Simulation summary

crystal; symmetry; system; method; mean atomic volume [Å3/atom]; observed
zinc-blende GaAs; F-43m; at 6 GPa; r2SCAN meta-GGA; 21.2; GaAs (F-43m) at ambient pressure: volume = 22.59 Å³/atom (diffraction)
AlGa₂N₂P; I4̄m2; -; DFT (PBEsol); 13.5; -